First-principles data

We ran GW (G0W0 from PBE) on AlN (P63/mmc) (-0.75% uniaxial strain along [11-20]) and found that its computed lowest direct bandgap is 6.769 eV. Experiment gives AlN (F-43m) a smallest direct gap of 5.93 eV (film, spectroscopic ellipsometry). When Zn2SnGeO6 (R3, #146) is calculated with PBE+D3(BJ), the computed lowest direct bandgap is 1.513 eV. We ran HSE06@PBE on MgZnTe2 (P-4m2, #115) (+2% biaxial strain in the (001) plane) and found that its computed lowest direct bandgap is 2.240 eV. When SnGeSi2O8 (P1) (-1.2% biaxial strain in the (001) plane) is calculated with PW91, the computed lowest direct bandgap is 2.717 eV. We ran GGA-PBEsol on carobbiite (potassium fluoride) (+0.5% uniaxial strain along [111]) and found that its computed lowest direct bandgap is 6.115 eV. Experiment gives unstrained KF (Fm-3m) a band gap of 11.0 eV. When MgZnSSe (P3m1) (+1.6% uniaxial strain along [0001], other dimensions held) is calculated with GLLB-SC, the computed lowest direct bandgap is 3.329 eV. We ran PW91 on SnSiO4 (C2) (+1.6% uniaxial strain along [010]) and found that its computed lowest direct bandgap is 3.046 eV. When Ga4P3As (Amm2) is calculated with GGA-PBEsol, the computed lowest direct bandgap is 1.084 eV.